{"formula": "KIrTaO6", "sg": "Imm2, orthorhombic", "xc": "r²SCAN+rVV10", "ρ_calc [g/cm^3]": 6.24, "E_compound − E_competing phases [meV per atom]": 103, "cohesive energy per atom [eV/atom]": 5.66}
{"formula": "BaIn2SiS6", "sg": "P1, triclinic", "xc": "r²SCAN+rVV10", "Debye velocity vD [km/s]": 2.17, "max. P-wave velocity VP over all directions [km/s]": 4.47, "minimum sound velocity over all directions [km/s]": 1.13, "characteristic acoustic impedance of the polycrystalline material [MRayl]": 14.9, "minimum lattice thermal conductivity at 300 K (Cahill model) [W/(m·K)]": 0.48}
{"formula": "KCuAlF6", "sg": "P4mm, tetragonal", "case": "bands: r2scan", "xc": "r2SCAN meta-GGA", "bandwidth of the frontier d states [eV]": 2.07, "largest hopping integral in the frontier d bands [eV]": 0.242, "number of dimensions spanned by the strong hopping paths": 2, "energy spread of the frontier d-orbital levels [eV]": 0.65}
{"formula": "KMn2Zn2As3", "sg": "Pmma, orthorhombic", "xc": "r2SCAN meta-GGA", "magnetic moment per atom [μB per atom]": 0.00}
{"formula": "CsYZnTe3", "sg": "R3m, rhombohedral", "xc": "r2SCAN meta-GGA", "V/N [Å3/atom]": 36.0, "experimental value": "CsYZnTe3 (Cmcm): volume 35.46 Å³/atom (153 K, diffraction)"}
{"formula": "AcTh2P2", "sg": "I41/amd, tetragonal", "xc": "r2SCAN meta-GGA", "magnetic moment per atom [μB per atom]": 0.00}
{"formula": "LiMnSb", "sg": "P4222, tetragonal", "xc": "r²SCAN+rVV10", "ρ_calc [g/cm^3]": 4.62, "cohesive energy per atom [eV/atom]": 3.07}
{"formula": "BaPdSi3", "sg": "I-4m2", "xc": "r2SCAN meta-GGA", "magnetic moment per atom [μB per atom]": 0.00}